CaIrO3-type MgO3Si, +1.12% shear strain between [010] and [100]
functional: HSE06 hybrid DFT
lowest optical phonon at the zone centre (negative if imaginary): 200.4 cm⁻¹

Br5CaClRe (#1), on the lattice of CaMnBr5Cl
functional: r2SCANh
largest spin moment on one atom: 2.121 μB

Fr2AsCl5 (I4mm)
functional: DFT (PBEsol)
lowest optical phonon at the zone centre (negative if imaginary): 29.01 cm⁻¹
mean electronic relative permittivity: 3.002
long-wavelength refractive index (mean over directions): 1.733
birefringence (extraordinary less ordinary index): -0.124

Ga3Pt2 (#164)
functional: PET-MAD-S 1.6 (machine-learned potential)
lowest optical phonon at the zone centre (negative if imaginary): 72.78 cm⁻¹

Al3As4In2N (#44)
functional: HSE06 hybrid DFT
energy of mixing from In5NAs4 and Al5NAs4 in the Imm2 structure: 60.78 meV/atom

Fr2NbSeBr5 (I4mm)
functional: PET-MAD-S 1.6 (machine-learned potential)
remark: without LO-TO splitting
highest zone-center phonon frequency: 338 cm⁻¹

Ca3NSb (#194)
functional: r2SCAN50
volume: 24.1 Å³ per atom
expt.: Ca3NSb (Pm-3m): volume 22.87 Å³/atom (diffraction)

CsGeS2Se (#1)
functional: HSE06 hybrid DFT
calculated band gap: 2.72 eV

Mg5SeTe4 (I-4m2), -3% biaxial strain in the (001) plane
functional: PBEsol+D3
energy relative to the unstrained cell: 6.873 meV/atom
mean in-plane stress, positive in tension: -1.171 GPa

SiV5 (#65), at 4.5 GPa
functional: r2SCAN meta-GGA
remark: without LO-TO splitting
highest zone-center phonon frequency: 412 cm⁻¹

Pb3Zr2SnO9 (P3m1)
functional: SevenNet-0+D3(BJ) (machine-learned potential)
formation energy: -2.20 eV per atom

Ba3O7Ti2 (#139)
functional: DFT (PBEsol)
lowest optical phonon at the zone centre (negative if imaginary): -100.5 cm⁻¹
mean electronic relative permittivity: 5.714
long-wavelength refractive index (mean over directions): 2.390